At the DFT-PBE level, Co4GaGe3 (Pmc21) shows a calculated Eg of 0.00 eV.
At the HSE06@PBE level, monoclinic HfO2 (P21/c) (-1.5% biaxial strain in the (001) plane) shows a calculated Eg of 5.97 eV. In experiments on unstrained HfO2 (monoclinic, P21/c), the band gap is 5.8 eV.
According to PW91, In3GaAl2Sb6 (P-4m2) (-2% biaxial strain in the (001) plane) has a calculated Eg of 0.31 eV.
According to GLLB-SC, Ge5SiN8 (I-4) has a calculated Eg of 3.78 eV.
At the GW (G0W0 from LDA) level, B1 LiCl ((111) in-plane biaxial strain of +1%) shows a calculated Eg of 9.07 eV. Experimentally, unstrained LiCl (Fm-3m) has a band gap of 9.4 eV.
According to PBE+D3(BJ), ReWS4 (P-3m1) (keeping the TaWS4 lattice) has a calculated Eg of 0.00 eV.
At the DFT-PBEsol level, SrMgCl4 (P4/mmm) shows a calculated Eg of 3.02 eV.
At the DFT-PBEsol level, NaMg4LaSb4 (P2/m) shows a calculated Eg of 0.49 eV.
According to DFT-r2SCAN, WTa2 (I4/mmm) (keeping the WMo2 lattice) has a calculated Eg of 0.00 eV.
At the DFT-HSE06 level, Sb2SeTe2 (R3m) shows a calculated Eg of 0.31 eV. Experiment gives Sb2SeTe2 (R-3m) a band gap of 0.34 eV (296 K, optical transmission).
At the DFT-HSE06 level, hexagonal GaN shows a calculated Eg of 3.24 eV. In the lab, it shows a band gap of 3.4 eV (wurtzite, optical).
According to B3LYP, ordered CdSn0.5Ge0.5O3 (R3) (under 16 GPa pressure) has a calculated Eg of 3.39 eV.
At the LAK level, ZrS2 (P63mc) (keeping the SnS2 lattice) shows a calculated Eg of 1.36 eV. Measurements on unstrained ZrS2 (C6, P-3m1) find a band gap of 1.68 eV (indirect).
At the DFT-PBE level, NiAs-type CrSb (P63/mmc) (at 5 GPa) shows a calculated Eg of 0.00 eV. As measured, CrSb (P63/mmc) at ambient pressure has a band gap of 0 eV (a metal, no gap).
At the revPBE level, Cu3Au-type Pt3In (biaxially strained by +1.6% in the (111) plane, cell otherwise fixed) shows a calculated Eg of 0.00 eV. When unstrained Pt3In (Cu3Au type, Pm-3m) is measured, the band gap is 0 eV (a metal, no gap).
According to r2SCAN+D3(BJ), GaBNAs (P-6m2) (under 0.5 GPa pressure) has a calculated Eg of 0.18 eV.
According to DFT (LDA), AgNaHI (P4mm) has a calculated Eg of 0.00 eV.
According to B3LYP, layered hexagonal AlN (+1.2% [0001] uniaxial strain) has a calculated Eg of 5.08 eV. When unstrained AlN (2H, P63mc) is measured, the band gap is 6.2 eV (300 K).
At the optB86b-vdW level, cubic perovskite YAlO3 shows a calculated Eg of 2.88 eV.
At the DFT-PBEsol level, HfSiO4 (Cmmm) (on the lattice of GeSiO4) shows a calculated Eg of 1.84 eV. In experiments on unstrained HfSiO4 (amorphous), the band gap is 6.0 eV.
According to GW (G0W0 from PBE), ordered AlSe0.25S0.75 (Pm) has a calculated Eg of 2.78 eV.
At the rev-vdW-DF2 level, ScZn2Se3F (P-6m2) (under 4 GPa pressure) shows a calculated Eg of 0.96 eV.
According to DFT-HSE06, ScInO3 (R-3) ((0001) in-plane biaxial strain of -0.5%) has a calculated Eg of 4.59 eV.
At the DFT-HSE06 level, TaVN2 (Pmm2) shows a calculated Eg of 0.00 eV.